Simulation summary

optB86b-vdW gives Cr3Sn in P63/mmc an average DOS within approximately ±0.4 eV of the Fermi level of 1.169 states/eV per atom.

HSE06 predicts that rhombohedral MgHf2C in R-3m has an average DOS within approximately ±0.4 eV of the Fermi level of 0.342 states/eV per atom.

vdW-DF predicts that trigonal V4AlInC2 in P-3m1 ((2,2) superlattice) has an average DOS within approximately ±0.4 eV of the Fermi level of 0.628 states/eV per atom.

LDA predicts that monoclinic BaSr2CaIr4 in Pm ((1,1) superlattice) has an average DOS within approximately ±0.4 eV of the Fermi level of 0.557 states/eV per atom.

PBEsol predicts that trigonal Nb2C (diniobium carbide) in P-3m1 has an average DOS within approximately ±0.4 eV of the Fermi level of 0.526 states/eV per atom.

PBEsol predicts that monoclinic Co2Zn2SnGe in Cm ((2,2) superlattice) has an average DOS within approximately ±0.4 eV of the Fermi level of 0.600 states/eV per atom.

LDA+U gives cubic NdHg in Pm-3m (remark: doubtful: the run may have ended in a false, metastable or unconverged electronic or spin state) an average DOS within approximately ±0.4 eV of the Fermi level of 0.732 states/eV per atom, a spin polarization around the Fermi energy of 14.15 % and a largest local spin magnetic moment μ_spin of 3.847 μ_B.

LDA gives trigonal ordered Zr1.5Ti1.5Sn in P-3m1 ((2,2) superlattice) an average DOS within approximately ±0.4 eV of the Fermi level of 1.172 states/eV per atom.

WC predicts that rhombohedral Sc4AuCuAgCd in R-3m ((2,2) superlattice) has an average DOS within approximately ±0.4 eV of the Fermi level of 0.942 states/eV per atom.

r²SCAN+D3(BJ)-ATM gives monoclinic AuSF in C2/m an average DOS within approximately ±0.4 eV of the Fermi level of 0.496 states/eV per atom.

BLYP predicts that Y5C in R-3m has an average DOS within approximately ±0.4 eV of the Fermi level of 1.251 states/eV per atom.

PBEsol predicts that Ag2PbSe3 in Cmc21 has an average DOS within approximately ±0.4 eV of the Fermi level of 0.478 states/eV per atom.

PBEsol predicts that Pd6AlIn in Fm-3m (1 + 1 superlattice) has an average DOS within approximately ±0.4 eV of the Fermi level of 0.758 states/eV per atom, a Hill-averaged shear modulus GH of 53.56 GPa, an isotropic Young's modulus in the Voigt–Reuss–Hill (VRH) scheme of 146.3 GPa, a polycrystalline Poisson's ratio ν (Hill average) of 0.366, a speed of sound (longitudinal, polycrystalline) of 4.838 km/s and a transverse elastic wave velocity in the polycrystal of 2.226 km/s.

LDA gives hcp nickel an average DOS within approximately ±0.4 eV of the Fermi level of 1.648 states/eV per atom, a spin polarization around the Fermi energy of -64.78 % and a largest local spin magnetic moment μ_spin of 0.638 μ_B. Measurements on Ni (Fm-3m) find an ordered moment of 0.6 μB (for Ni, reduced to saturation at 0 K).

HSE06 gives hexagonal Ni3Pd3Cd2 in P-6m2 ((1,1) superlattice) an average DOS within approximately ±0.4 eV of the Fermi level of 0.235 states/eV per atom, a spin polarization around the Fermi energy of -6.15 % and a largest local spin magnetic moment μ_spin of 0.994 μ_B.

TASK predicts that trigonal NiSnSb2 in P3m1 has an average DOS within approximately ±0.4 eV of the Fermi level of 0.528 states/eV per atom.

PBEsol predicts that tetragonal ordered InSe0.5S0.5 in P4/mmm ((1,1) superlattice) has an average DOS within approximately ±0.4 eV of the Fermi level of 0.429 states/eV per atom, a Hill-averaged shear modulus GH of 20.71 GPa, an isotropic Young's modulus in the Voigt–Reuss–Hill (VRH) scheme of 55.94 GPa, a polycrystalline Poisson's ratio ν (Hill average) of 0.350, a speed of sound (longitudinal, polycrystalline) of 3.839 km/s and a transverse elastic wave velocity in the polycrystal of 1.843 km/s.

LDA predicts that rhombohedral ordered Ta1.5Nb1.5Te in R32 ((1,1) superlattice) has an average DOS within approximately ±0.4 eV of the Fermi level of 0.541 states/eV per atom.

AM05 gives tetragonal Ba2HgSn in P4/mmm an average DOS within approximately ±0.4 eV of the Fermi level of 0.666 states/eV per atom.

r2SCAN gives tetragonal WMoRuRh in P4/mmm ((4,4) superlattice) an average DOS within approximately ±0.4 eV of the Fermi level of 0.758 states/eV per atom.

vdW-DF3-opt2 gives tetragonal NiPtZn6 in P4/mmm ((1,1) superlattice) an average DOS within approximately ±0.4 eV of the Fermi level of 0.271 states/eV per atom.

r2SCAN predicts that monoclinic Pd2Pb2SeS in P2_1 ((4,4) superlattice) has an average DOS within approximately ±0.4 eV of the Fermi level of 0.281 states/eV per atom.

mBEEF gives tetragonal BaGa3Al in I4mm an average DOS within approximately ±0.4 eV of the Fermi level of 0.282 states/eV per atom.

PBEsol gives tetragonal BaMg2CuIn in I4mm an average DOS within approximately ±0.4 eV of the Fermi level of 0.746 states/eV per atom.